Calculations on NaYAsBr (space group R3m) (biaxial ε_∥ = -1%, (0001) plane) with DFT-LDA yield a lowest optical phonon frequency at Γ (imaginary shown as negative) of 76.84 cm^-1 and a mean electronic dielectric constant ε_∞ of 6.897.

With PET-OMat-S (machine-learned potential), we obtain for Ta2Cu (space group P4/mmm) a lowest optical phonon frequency at Γ (imaginary shown as negative) of 38.56 cm^-1.

Calculations on zinc-blende ZnO ([001]–[110] shear strain: +3.6%) with DFT (PBEsol) yield a lowest optical phonon frequency at Γ (imaginary shown as negative) of 382.7 cm^-1.

With REBO (force field), we obtain for a sheet of MoS2 (+0.75% uniaxial strain along a shortest lattice vector) a lowest optical phonon frequency at Γ (imaginary shown as negative) of 282.2 cm^-1.

Calculations on ideal beta-cristobalite GeO2 (space group Fd-3m) with DFT (PBEsol) (remark: doubtful) yield a lowest optical phonon frequency at Γ (imaginary shown as negative) of -151.5 cm^-1.

With DFT (PBEsol), we obtain for tin (space group Cmcm) a lowest optical phonon frequency at Γ (imaginary shown as negative) of 17.16 cm^-1.

Calculations on beta-SnSe (space group Cmcm) (+2% biaxial strain in the (010) plane) with rev-vdW-DF2 yield a lowest optical phonon frequency at Γ (imaginary shown as negative) of -62.39 cm^-1.

Calculations on 2H-tungsten diselenide (biaxial ε_∥ = -3.6%, (0001) plane) with optB88-vdW yield a lowest optical phonon frequency at Γ (imaginary shown as negative) of 20.56 cm^-1.

When SnS2 (P-3m1) is measured, the electronic permittivity is 7.6 (in the basal plane) and the refractive index is 2.85 (in the basal plane). Calculations on 2H-tin disulfide with PBE+D3(BJ) yield a lowest optical phonon frequency at Γ (imaginary shown as negative) of 200.0 cm^-1, a mean electronic dielectric constant ε_∞ of 8.063 and a directionally averaged long-wavelength refractive index of 2.840.

With PET-OMat-S (machine-learned potential), we obtain for ordered Ta0.5Nb0.5Co2 (space group F-43m) a lowest optical phonon frequency at Γ (imaginary shown as negative) of 26.65 cm^-1.

With DFT-LDA, we obtain for tin monoxide (space group Pmn21) (biaxial ε_∥ = -2.4%, (010) plane) a lowest optical phonon frequency at Γ (imaginary shown as negative) of 98.45 cm^-1.

With DFT (PBEsol), we obtain for ordered PbTe0.75Se0.25 (space group Pm-3m) a lowest optical phonon frequency at Γ (imaginary shown as negative) of -41.13 cm^-1.

Calculations on K2PdC2 (space group P-3m1) (-1.2% axial strain in the [0001] direction) with PET-MAD-S 1.6 (machine-learned potential) yield a lowest optical phonon frequency at Γ (imaginary shown as negative) of 66.79 cm^-1.

Calculations on Li2NbAsO6 (space group R3) with SevenNet-l3i5 (machine-learned potential) yield a lowest optical phonon frequency at Γ (imaginary shown as negative) of 133.0 cm^-1.

With DFT (PBEsol), we obtain for laurite (ruthenium disulfide) (at a pressure of 6 GPa) a lowest optical phonon frequency at Γ (imaginary shown as negative) of 185.0 cm^-1.

With MACE-MPA-0 (machine-learned potential), we obtain for H2HgSiO4 (space group Pmc21) a lowest optical phonon frequency at Γ (imaginary shown as negative) of -55.90 cm^-1.

With DFT (PBEsol), we obtain for MgZnO2 (space group P3m1) (-3% uniaxial strain along [0001]) a lowest optical phonon frequency at Γ (imaginary shown as negative) of 136.1 cm^-1 and a mean electronic dielectric constant ε_∞ of 3.816.

Calculations on In3GaAsSb3 (space group Pmm2) with DFT (PBEsol) yield a lowest optical phonon frequency at Γ (imaginary shown as negative) of 34.68 cm^-1.

With DFT (PBE), we obtain for GaAl2PAs2 (space group P3m1) (+2.25% biaxial strain in the (0001) plane, other dimensions held) a lowest optical phonon frequency at Γ (imaginary shown as negative) of 69.40 cm^-1.

Calculations on lanthanum copper oxytelluride (space group P4/nmm) with PET-OMAD-S+D3(BJ) (machine-learned potential) (remark: doubtful: it relaxed to a cell whose proportions differ from the given one's by over 8%) yield a lowest optical phonon frequency at Γ (imaginary shown as negative) of 14.32 cm^-1.

With DFT (PBEsol), we obtain for ordered Hg0.5Zn0.5S (space group P3m1) a lowest optical phonon frequency at Γ (imaginary shown as negative) of 21.11 cm^-1.

Calculations on AuGa2 (space group P4/mmm) with DFT (PBE) yield a lowest optical phonon frequency at Γ (imaginary shown as negative) of 56.71 cm^-1.

With PET-MAD-S 1.6 (machine-learned potential), we obtain for ordered WGe0.2Si1.8 (space group Fmm2) a lowest optical phonon frequency at Γ (imaginary shown as negative) of 100.3 cm^-1.

Calculations on Zn2SSe (space group P-4m2) with DFT (r2SCAN) yield a lowest optical phonon frequency at Γ (imaginary shown as negative) of 81.67 cm^-1, a mean electronic dielectric constant ε_∞ of 5.907 and a directionally averaged long-wavelength refractive index of 2.430.

Calculations on ordered Sn0.25Si0.75O2 (space group Cmmm) with DFT (PBEsol) yield a lowest optical phonon frequency at Γ (imaginary shown as negative) of 176.9 cm^-1 and a mean electronic dielectric constant ε_∞ of 3.752.

Calculations on Rb2BiPb3 (space group R-3m) with SevenNet-l3i5 (machine-learned potential) yield a lowest optical phonon frequency at Γ (imaginary shown as negative) of -50.49 cm^-1.

With DFT (PBE), we obtain for BaSnP2O8 (space group C2/m) (-4.5% strain along [010], no Poisson relaxation) a lowest optical phonon frequency at Γ (imaginary shown as negative) of -54.68 cm^-1, a mean electronic dielectric constant ε_∞ of 2.941 and a directionally averaged long-wavelength refractive index of 1.715.

Calculations on Ba2S3 (space group I41md) with DFT (PBEsol) yield a lowest optical phonon frequency at Γ (imaginary shown as negative) of 31.74 cm^-1, a mean electronic dielectric constant ε_∞ of 5.643 and a directionally averaged long-wavelength refractive index of 2.376.

With PBE+D3(BJ), we obtain for trigonal Te (space group P3121) (-1% uniaxial strain along [11-20]) a lowest optical phonon frequency at Γ (imaginary shown as negative) of 79.80 cm^-1.

Calculations on tungsten digermanide (space group I4/mmm) with SevenNet-l3i5 (machine-learned potential) yield a lowest optical phonon frequency at Γ (imaginary shown as negative) of 121.8 cm^-1.

With DFT (PBE), we obtain for α-Ta2C (space group P-3m1) a lowest optical phonon frequency at Γ (imaginary shown as negative) of 123.9 cm^-1.

With DFT (PBE), we obtain for germanium (space group Ia-3) (at a pressure of 4 GPa) a lowest optical phonon frequency at Γ (imaginary shown as negative) of 68.52 cm^-1.